Relaxed structures from a DFT study of B on O's site in ZnInGaO4 (R3m); ordered model, (3 Ga + 1 Zn)-coordinated O site, B relaxed off the site, like an interstitial beside a vacancy

They can include metastable forms, forms that only their symmetry keeps from distorting, and reference structures, such as a clean host or a free molecule. Many lattices were held, and may come from another functional.

A supercell with the defect (1 B, 9 Ga, 9 In, 35 O and 9 Zn atoms, charge +3), relaxed in r2SCAN:
63
Lattice="-4.9757 -8.6182 0 -9.9514 0 0 3.3171 -3.8303 -8.603" pbc="T T T"
Zn -6.658 -9.588 -8.57
Zn -5.075 -6.659 -8.511
Zn -1.539 -6.609 -8.479
Zn -3.358 -9.708 -8.393
O -3.321 -7.648 -8.255
O 1.69 -4.784 -8.236
O -8.326 -10.586 -8.021
O -5.054 -10.61 -7.974
O 0.065 -7.681 -8.029
O -4.903 -4.662 -7.97
O -1.657 -4.684 -7.979
O -1.611 -10.646 -7.924
O -6.633 -7.649 -7.915
B -4.397 -4.95 -6.706
Ga -8.28 -4.766 -6.381
O -3.378 -9.445 -6.182
O -1.639 -6.699 -6.186
O -4.657 -6.228 -6.22
Ga -8.37 -10.623 -6.09
Ga -11.631 -10.285 -6.099
O -6.716 -9.631 -6.056
Ga -9.932 -7.617 -6.05
Ga -3.308 -7.545 -6.052
O -3.524 -4.054 -6.083
Ga -5.029 -10.57 -6.046
O -9.938 -9.514 -6.033
Ga -6.797 -7.715 -6.035
O -8.342 -6.612 -6.025
Ga -1.637 -4.792 -6.023
O 0.058 -3.896 -5.987
Ga -6.635 -4.074 -4.819
O -6.665 -2.154 -4.27
O -6.566 -7.622 -4.187
O -3.345 -2.028 -4.17
O -9.957 -7.638 -4.108
O -3.336 -7.645 -4.143
O -1.692 -4.782 -4.12
O 0.03 -1.933 -4.139
O -5.254 -4.672 -3.767
O -8.059 -4.706 -3.711
In -13.275 -9.597 -3.094
In -9.94 -9.617 -3.144
In -6.628 -9.608 -3.102
In -11.612 -6.694 -3.044
In -8.289 -6.721 -2.99
In -4.979 -6.707 -3.015
In -9.93 -3.842 -3.043
In -3.358 -3.845 -3.006
O -11.602 -8.686 -2.097
O -8.282 -8.668 -2.071
O -4.956 -8.647 -2.039
O -3.327 -5.761 -1.969
In -6.633 -3.949 -2.019
O -1.643 -2.891 -2.03
O -9.975 -5.746 -1.938
O -4.908 -2.746 -1.854
O -8.368 -2.747 -1.849
O -6.617 -6.04 -1.732
Zn -11.484 -8.547 -0.185
Zn -8.316 -8.606 -0.125
Zn -4.952 -8.596 -0.131
Zn -1.649 -2.923 -0.101
Zn -13.258 -5.744 -0.01

A supercell with the defect (1 B, 25 Ga, 25 In, 99 O and 25 Zn atoms, charge +3), relaxed in r2SCAN:
175
Lattice="-8.2929 -4.7879 8.603 0 9.5758 8.603 -8.2929 4.7879 -8.603" pbc="T T T"
Ga -9.932 3.858 -6.376
Ga -8.317 6.936 -6.139
Ga -8.293 4.582 -4.781
O -8.281 6.486 -4.266
O -9.725 3.932 -3.703
O -6.93 3.955 -3.717
In -13.258 1.929 -3.067
In -3.325 1.923 -3.073
In -6.637 7.637 -3.06
In -8.295 10.53 -3.115
In -9.94 1.897 -2.966
In -6.644 1.908 -2.954
In -11.589 4.8 -2.972
In -5.031 4.78 -2.976
In -9.97 7.66 -3.03
O -4.976 2.87 -1.954
In -8.303 4.668 -1.962
O -8.291 8.586 -2.022
O -11.627 2.862 -1.933
O -10.022 5.878 -1.818
O -6.568 5.876 -1.825
O -8.299 2.579 -1.711
Zn -11.637 2.853 0.032
Zn -4.956 2.857 0.029
Zn -1.699 2.897 -0.028
Zn -8.29 8.647 -0.024
Zn -10.055 5.831 0.178
Zn -6.537 5.83 0.173
Zn -8.3 2.695 0.253
O -8.296 4.763 0.323
O -13.312 1.825 0.622
O -10.044 1.841 0.63
O -6.556 1.853 0.629
O -3.293 1.884 0.585
O -11.667 4.753 0.593
O -4.926 4.763 0.59
O -9.942 7.76 0.596
O -6.633 7.759 0.592
O -8.254 10.598 0.599
O -8.306 2.885 2.439
O -9.926 5.745 2.414
O -6.671 5.749 2.413
O -13.547 -0.361 2.496
Ga -13.343 1.877 2.533
O -14.928 2.943 2.494
O -1.694 2.943 2.502
Ga -11.629 4.767 2.548
Ga -14.915 4.855 2.514
Ga -1.682 4.854 2.517
O -13.261 5.773 2.535
O -3.33 5.78 2.53
Ga -13.25 7.688 2.518
Ga -9.931 7.717 2.549
Ga -6.647 7.717 2.548
Ga -3.327 7.691 2.526
O -4.979 8.664 2.548
Ga -11.6 10.562 2.542
Ga -8.292 10.644 2.537
O -9.965 11.58 2.533
O -6.486 11.869 2.478
Ga -11.633 -1.011 2.563
Ga -8.294 -0.963 2.55
Ga -4.954 -0.963 2.556
O -9.984 -0.042 2.571
O -6.621 -0.03 2.57
O -3.253 -0.043 2.564
Ga -10.007 1.879 2.574
Ga -6.601 1.888 2.576
Ga -3.304 1.891 2.554
O -11.678 2.837 2.554
O -4.945 2.86 2.562
Ga -8.297 4.785 2.594
Ga -4.966 4.779 2.551
O -11.601 8.654 2.551
O -8.285 8.715 2.552
Ga -4.95 10.571 2.551
O -13.329 1.802 4.432
O -8.298 -0.954 4.503
O -11.687 -0.927 4.489
O -4.931 -0.936 4.513
O -9.946 1.925 4.492
O -6.654 1.93 4.497
O -3.28 1.891 4.503
O -14.928 4.754 4.471
O -11.577 4.783 4.474
O -8.293 4.784 4.503
O -5.006 4.804 4.478
O -1.659 4.765 4.473
O -9.928 7.631 4.475
O -6.642 7.633 4.474
O -13.252 7.658 4.469
O -3.313 7.674 4.477
O -11.561 10.565 4.5
O -8.236 10.62 4.451
O -5.039 10.578 4.477
In -8.287 -2.865 5.536
In -11.613 2.862 5.542
In -13.256 5.739 5.515
In -3.324 5.755 5.533
In -14.917 8.623 5.469
In -11.596 8.61 5.514
In -8.281 8.617 5.539
In -4.98 8.617 5.522
In -1.654 8.623 5.535
In -9.966 -0.002 5.555
In -6.631 0 5.561
In -8.294 2.874 5.607
In -4.978 2.88 5.553
In -9.944 5.742 5.608
In -6.634 5.747 5.608
O -9.961 -1.921 6.619
O -6.631 -1.927 6.637
O -8.301 0.948 6.617
O -11.63 0.965 6.609
O -4.981 0.973 6.624
O -13.266 3.822 6.583
O -9.967 3.822 6.631
O -6.627 3.83 6.633
O -3.329 3.855 6.61
O -14.93 6.703 6.559
O -11.625 6.706 6.618
O -8.29 6.713 6.634
O -4.96 6.717 6.619
O -1.635 6.692 6.578
O -9.947 9.53 6.616
O -6.626 9.534 6.622
O -13.268 9.567 6.574
O -3.327 9.59 6.571
Zn -14.912 6.595 8.464
Zn -1.655 6.661 8.517
Zn -13.167 9.602 8.477
Zn -3.37 9.604 8.51
Zn -6.615 -1.891 8.584
Zn -11.6 0.979 8.583
Zn -8.294 0.978 8.578
Zn -4.99 0.982 8.587
Zn -9.951 3.838 8.603
Zn -6.621 3.847 8.602
Zn -13.251 3.851 8.566
Zn -3.327 3.871 8.579
Zn -11.595 6.695 8.584
Zn -8.278 6.714 8.607
Zn -4.958 6.717 8.588
Zn -9.951 9.533 8.596
Zn -6.619 9.538 8.599
O -1.615 8.641 8.972
O -8.288 -2.95 9.211
O -9.946 0.012 9.151
O -6.64 0.009 9.152
O -11.627 2.888 9.16
O -8.282 2.885 9.15
O -4.953 2.888 9.163
O -13.285 5.77 9.182
O -9.946 5.759 9.153
O -6.611 5.763 9.156
O -3.287 5.776 9.17
O -14.89 8.584 9.21
O -11.642 8.615 9.201
O -8.292 8.633 9.185
O -4.941 8.625 9.185
B -14.446 8.321 10.505
O -8.295 0.979 11.124
Ga -8.288 2.896 11.11
O -9.951 3.837 11.099
O -6.623 3.845 11.121
Ga -9.923 5.74 11.127
Ga -6.619 5.76 11.121
O -11.582 6.679 11.137
O -8.281 6.703 11.116
O -4.959 6.71 11.137
O -8.296 2.883 13.06
O -9.944 5.753 13.086
O -6.618 5.77 13.074
O -8.249 4.783 15.182
Zn -8.248 4.803 17.091

A supercell with the defect (1 B, 9 Ga, 9 In, 35 O and 9 Zn atoms, charge +3), relaxed in HSE06:
63
Lattice="-4.9688 -8.6062 0 -9.9376 0 0 3.3125 -3.825 -8.6122" pbc="T T T"
Zn -6.641 -9.564 -8.555
Zn -9.93 -9.546 -8.601
Zn -5.05 -6.662 -8.502
Zn -1.546 -6.602 -8.497
Zn -3.352 -9.669 -8.399
O -3.301 -7.64 -8.383
O 1.684 -4.775 -8.216
O -8.315 -10.563 -8.006
O 0.062 -7.653 -8.016
O -4.889 -4.657 -7.956
O -1.643 -4.683 -7.967
O -5.033 -10.585 -7.95
O -1.62 -10.621 -7.9
O -6.624 -7.625 -7.887
B -4.364 -4.944 -6.707
Ga -8.273 -4.757 -6.371
O -3.37 -9.369 -6.177
O -1.646 -6.692 -6.171
O -4.599 -6.228 -6.24
Ga -8.362 -10.595 -6.081
Ga -11.623 -10.235 -6.092
O -3.505 -4.044 -6.082
Ga -5.021 -10.54 -6.032
O -6.709 -9.614 -6.047
O -9.927 -9.484 -6.029
Ga -6.809 -7.708 -6.018
Ga -9.923 -7.594 -6.037
O -8.341 -6.599 -6.002
Ga -1.624 -4.784 -6.012
O 0.057 -3.88 -5.974
Ga -3.29 -7.511 -5.925
Ga -6.627 -4.069 -4.8
O -6.663 -2.142 -4.286
O -6.547 -7.607 -4.184
O -3.342 -2.015 -4.168
O -9.953 -7.621 -4.089
O -3.328 -7.622 -4.063
O -1.687 -4.778 -4.108
O 0.037 -1.911 -4.133
O -5.246 -4.671 -3.764
O -8.05 -4.692 -3.692
In -9.923 -9.594 -3.135
In -6.618 -9.588 -3.093
In -13.26 -9.583 -3.05
In -11.587 -6.671 -2.997
In -8.279 -6.704 -2.986
In -4.984 -6.69 -2.973
In -9.915 -3.827 -3.037
In -3.355 -3.832 -3.01
O -11.579 -8.671 -2.08
O -8.267 -8.646 -2.072
O -4.958 -8.631 -2.019
O -3.324 -5.734 -1.955
In -6.626 -3.937 -2.013
O -1.642 -2.881 -2.035
O -9.955 -5.727 -1.923
O -4.897 -2.734 -1.88
O -8.37 -2.74 -1.847
O -6.62 -6.035 -1.738
Zn -11.462 -8.534 -0.161
Zn -8.3 -8.586 -0.117
Zn -4.948 -8.579 -0.103
Zn -1.647 -2.912 -0.097

A supercell with the defect (1 B, 9 Ga, 9 In, 35 O and 9 Zn atoms, charge +3), relaxed in PBEsol:
63
Lattice="-4.9748 -8.6167 0 -9.9497 0 0 3.3166 -3.8296 -8.5971" pbc="T T T"
Zn -9.939 -9.562 -8.588
Zn -6.655 -9.577 -8.549
Zn -5.073 -6.656 -8.496
Zn -1.542 -6.599 -8.457
Zn -3.357 -9.689 -8.374
O -3.32 -7.634 -8.235
O 1.685 -4.774 -8.207
O -8.324 -10.577 -8.001
O -5.051 -10.599 -7.955
O 0.065 -7.668 -8.009
O -4.913 -4.66 -7.953
O -1.657 -4.673 -7.956
O -1.611 -10.634 -7.91
O -6.633 -7.64 -7.897
B -4.409 -4.947 -6.681
Ga -8.29 -4.759 -6.35
O -3.374 -9.432 -6.168
O -1.638 -6.689 -6.168
O -4.67 -6.232 -6.194
Ga -8.366 -10.61 -6.07
Ga -11.628 -10.279 -6.082
O -3.532 -4.052 -6.056
Ga -5.028 -10.556 -6.027
O -6.712 -9.616 -6.037
O -9.936 -9.504 -6.014
Ga -6.783 -7.696 -6.013
Ga -9.927 -7.607 -6.03
Ga -3.305 -7.534 -6.028
O -8.337 -6.603 -5.997
Ga -1.641 -4.783 -6
O 0.055 -3.885 -5.955
Ga -6.611 -4.068 -4.809
O -6.659 -2.147 -4.25
O -6.56 -7.613 -4.163
O -3.34 -2.021 -4.15
O -9.955 -7.63 -4.086
O -3.332 -7.636 -4.117
O -1.692 -4.773 -4.096
O 0.033 -1.922 -4.12
O -8.056 -4.703 -3.716
O -5.242 -4.667 -3.747
In -13.268 -9.587 -3.074
In -9.937 -9.607 -3.128
In -6.624 -9.598 -3.085
In -11.607 -6.685 -3.02
In -8.285 -6.712 -2.976
In -4.973 -6.701 -2.99
In -9.924 -3.834 -3.031
In -3.351 -3.835 -2.981
O -11.597 -8.677 -2.075
O -8.278 -8.659 -2.053
O -4.953 -8.641 -2.018
In -6.627 -3.94 -2.013
O -1.636 -2.881 -2.01
O -3.322 -5.751 -1.948
O -9.966 -5.734 -1.923
O -8.364 -2.745 -1.841
O -4.903 -2.737 -1.838
O -6.616 -6.03 -1.719
Zn -11.49 -8.543 -0.163
Zn -8.316 -8.596 -0.11
Zn -4.958 -8.588 -0.11
Zn -1.647 -2.912 -0.081
